DFT (PBEsol) predicts that cubic perovskite SrRuO₃ (remark: doubtful) has a volume per atom of 11.9 Å3/atom. In experiments on SrRuO3 (Pnma), the volume is 12.08 Å³/atom (diffraction).
WC predicts that Cd1 Mg1 S1 Se1 (Pmm2, No. 25) (at a pressure of 0.5 GPa) has a computed energy band gap of 1.52 eV.